formula  space group  system  functional  remark  result  experimental value
NiRu3Al3  Cm  -  PET-OMat-S (machine-learned potential)  -  volume 13.3 Å³/atom  -
GaInO6Zn3  R3m  -  PBE  -  volume 12.3 Å³/atom  -
2H-AlN  -  (0001) biaxial strain, ε = -0.75%  PBE  without LO-TO splitting  highest zone-center phonon 714 cm-1  AlN (F-43m): highest zone-centre phonon = 646 cm⁻¹ (film, infrared spectroscopic ellipsometry)
NaLiTa2O6  Fm-3m  at 2.5 GPa  PBE  -  calculated smallest direct gap 2.453 eV  -
hcp Ru  P63/mmc  -  PET-OMAD-S (machine-learned potential)  without LO-TO splitting  highest zone-center phonon 255 cm-1  -
GeSe  -  isolated sheet, using the GeS cell parameters  rev-vdW-DF2  -  hole mass (harmonic mean over directions) 0.137 m_e  -
Li3Fe3PtO8  R-3m  -  r2SCAN  not the ground state  density 5.718 g/cm³; mean distance to the nearest neighbour 2.057 Å; lattice constant a 5.954 Å; lattice constant c 14.51 Å; mean distance from the Pt site to its 6 nearest neighbours 2.021 Å  -
Co2InSb  P2_1  ε_[001] = +1.5%, uniaxial  PET-MAD-S 1.6 (machine-learned potential)  -  energy relative to the unstrained cell 1.063 meV/atom; uniaxial stress, positive in tension 1.462 GPa  -